When GaPO4 (P3121) is measured, the band gap is 7.1 eV. PBE predicts that GaPO4 in C2/m has a calculated energy band gap of 2.79 eV. r²SCAN+U gives TiVO3 in R3c a mass density of 4.69 g/cm³. rev-vdW-DF2 predicts that orthorhombic Au3I2Cl in Cmme, orthorhombic has a formation energy per atom of -0.08 eV per atom. r2SCAN gives cubic Cs2YF6 in Fm-3m, cubic a mass density of 3.92 g/cm³, an energy above the convex hull of competing phases of 183 meV atom⁻¹, a cohesive energy of 4.35 eV per atom and a Fermi-level density of states of 1.36 per eV per atom.